* tetragonal CsBa$_{2}$InPa$_{2}$O$_{9}$ in P4/mmm: DFT-HSE06 theoretical bandgap energy 4.1 eV
* Eu4Be3Si5 in P-6m2: DFT-r2SCAN magnetic moment 2.4 Bohr magnetons per atom
* triclinic MnAlSb$_{2}$O$_{6}$ in P$\bar{1}$: r²SCAN+rVV10 theoretical bandgap energy 1.1 eV
* orthorhombic GaAsO$_{4}$ in C222$_{1}$: DFT-r2SCAN average volume per atom 15 Å³ per atom; vs experiment: GaAsO4 (P3121): volume 13.63 Å³/atom (293 K, diffraction)
* orthorhombic NbSbO$_{4}$F$_{2}$ in I2$_{1}$2$_{1}$2$_{1}$, temperature: 1200: PET-MAD corrected by r²SCAN average linear CTE (300–1200 K, MD with a DFT-corrected MLIP) 3.7 10⁻⁶/K, axial CTE anisotropy α$_{max}$ − α$_{min}$ (300–1200 K, MD with a DFT-corrected potential) 14.9 10⁻⁶/K, magnitude of the average coefficient of linear thermal expansion between 300 and 1200 K 3.7 10⁻⁶/K
* triclinic Fe$_{2}$IrTcO$_{8}$ in P$\bar{1}$: DFT-r2SCAN largest site-resolved magnetic moment 3.74 Bohr magnetons, μ$_{0M}$ 0.00 T, absolute value of the spin polarization at E$_{F}$ 91 %
* ScNiGa5 in P4/mmm: DFT-r2SCAN shear modulus 48 GPa, Young's modulus 124 GPa
* monoclinic Li$_{8}$B$_{2}$O$_{7}$ in P2: DFT-r2SCAN theoretical E$_{g}$^dir 4.28 eV